First-principles data

| compound | symmetry | case | functional | remark | result | measured |
|---|---|---|---|---|---|---|
| InAlGaB$_2$N$_5$ | Cm | -2.4% equibiaxial strain in (001), other strain components zero | r2SCAN meta-GGA | - | lowest optical phonon at the zone centre (negative if imaginary) 114.3 cm⁻¹; mean electronic relative permittivity 5.396; long-wavelength refractive index (mean over directions) 2.323 | - |
| ordered BeSe$_{0.25}$S$_{0.75}$ | I4mm | - | r2SCAN+D3(BJ) | - | energy of formation -1.00 eV/atom | - |
| Sc3Pd2Al3Si | P-62m | - | PET-OMAD-S (machine-learned potential) | - | lowest optical phonon at the zone centre (negative if imaginary) 111.2 cm⁻¹ | - |
| Al$_6$P$_2$As$_3$Sb | P3m1 | - | HISS | - | theoretical smallest direct gap 1.522 eV | - |
| SnTiZrS$_6$ | P3m1 | +2% [11$\bar{2}$0] uniaxial strain, lateral dimensions fixed | r2SCAN+D3(BJ) | - | theoretical smallest direct gap 0.683 eV | - |
| wolframite InTaO4 | P2/c | -0.5% uniaxial strain along [010] | TASK | - | theoretical smallest direct gap 5.163 eV | - |
| SnTi$_2$Ba$_3$O$_9$ | P$\bar{3}$m1 | - | rigid-ion Morse (force field) | - | bulk modulus 160 GPa | - |
| Bi$_3$AsS$_2$Se$_4$ | Cm | - | r2SCAN+D3(BJ) | - | density 6.692 g/cm³; mean distance to the nearest neighbour 2.723 Å; lattice constant a 19.30 Å; lattice constant b 3.994 Å; lattice constant c 7.012 Å; β of the conventional cell 96.80 ° | - |
| CrV$_2$Nb$_3$ | Cmmm | - | HSEsol | - | density of states within about 0.2 eV of the Fermi level 0.864 states/eV per atom | - |
| Bi$_2$Mg$_2$Sr | P$\bar{3}$m1 | - | DFT (PBEsol) | - | volume 31.3 Å³/atom | - |
| CuYBaSe$_3$ | Cmcm | - | DFT (PBEsol) | - | energy of formation -1.62 eV/atom | - |
| B27 titanium monosilicide | - | biaxial ε$_∥$ = +0.8%, (100) plane | r2SCAN meta-GGA | - | longest distance from Si to its first shell of neighbours 2.751 Å; strain normal to the (100) plane -0.650 % | - |
| AuNa$_5$O$_2$Te | P4/mmm | - | HSEsol | - | theoretical band gap 2.28 eV | - |
| AlTi$_2$Mo | Fm$\bar{3}$m | constrained to the MoMn$_2$Al lattice | DFT (PBEsol) | - | density of states within about 0.2 eV of the Fermi level 0.686 states/eV per atom; mean Fermi velocity 3.638 10⁵ m/s | - |
| wurtzite InP | P63mc | -4.5% biaxial strain in the (10-10) plane | mBJ | - | theoretical smallest direct gap 1.401 eV | InP (P63mc): band gap = 1.42 eV (nanostructure, 300 K, photoluminescence) |
| ordered Mg$_{0.2}$Cd$_{0.4}$Zn$_{0.4}$S | Imm2 | - | DFT (PBEsol) | without LO-TO splitting | top optical phonon 384 cm-1 | - |
| ordered In$_{0.8}$Al$_{0.2}$Sb | I$\bar{4}$m2 | +2.25% shear deformation between [110] and [001] | DFT (PBEsol) | - | lowest optical phonon at the zone centre (negative if imaginary) 33.95 cm⁻¹ | - |
| Hf3ZrO8 | P-4m2 | -2.25% biaxial strain in the (100) plane | DFT (PBEsol) | without LO-TO splitting | top optical phonon 682 cm-1 | - |
| ordered ZnSe$_{0.5}$Te$_{0.5}$ | Pmmn | - | r2SCAN meta-GGA | - | density of states within about 0.2 eV of the Fermi level 0.235 states/eV per atom | - |
| ErAgTe$_2$ | R$\bar{3}$m | - | MACE-MPA-0 (machine-learned potential) | without LO-TO splitting | top optical phonon 123 cm-1 | - |
| GeSi$_2$C$_3$ | Cm | biaxial ε$_∥$ = +1%, (001) plane | DFT-LDA | - | theoretical smallest direct gap 1.741 eV | - |
| Zr4AuZn3 | P4/mmm | - | BLYP | doubtful: it includes the strain energy of another functional's geometry | energy of formation -0.32 eV/atom | - |
| In2Ga2P3Sb | R3m | - | HSE06 hybrid DFT | doubtful | theoretical smallest direct gap 0.286 eV | - |
| pyrite-type SiN$_2$ | - | under uniaxial strain of +0.5% in the [110] direction | DFT (PBEsol) | - | volume 7.3 Å³/atom | - |